Calculated properties

Formula  Space group  Case  measured  Method  Remark  Result
La₂CCl₂  P3̄m1, #164  -  -  rVV10  -  formation enthalpy -1.55 eV per atom
Hg₅SSeTe₃  R3m, #160  -  -  LDA  doubtful: it includes the strain energy of another functional's geometry  formation enthalpy -0.11 eV per atom
InGa₂P₃  P3m1, #156  -0.8% (0001) biaxial strain  -  DD-PBE0  -  calculated lowest direct band-gap energy E_dir 1.554 eV
ZrPdIn₂  P4/mmm, #123  -  -  rev-vdW-DF2  without LO-TO splitting  ω_max(Γ) 176 cm⁻¹
Sr2Ca2Mg2SbAsP2  Cm  -  -  HISS  -  hole effective mass mh* harmonically averaged over directions 0.341 m0; enthalpy of mixing ΔH_mix from the Cm end members Sr₂Ca₂Mg₂AsP₃ and Sr₂Ca₂Mg₂Sb₃As 14.49 meV atom⁻¹
ScAuO2  P63/mmc  +1% biaxial strain in the (0001) plane  -  optB88-vdW  -  calculated lowest direct band-gap energy E_dir 2.047 eV
Mg3BN3  P4/mmm  at 8 GPa  Mg3BN3 (P63/mmc) at ambient pressure: volume = 12.46 Å³/atom (diffraction)  HSE06  -  atomic volume 10.0 Å³/atom
YAu₂Tl  Fm3̄m, #225  -  -  GGA-PBEsol  -  softest optical mode frequency at q = 0 (negative if unstable) 69.99 cm⁻¹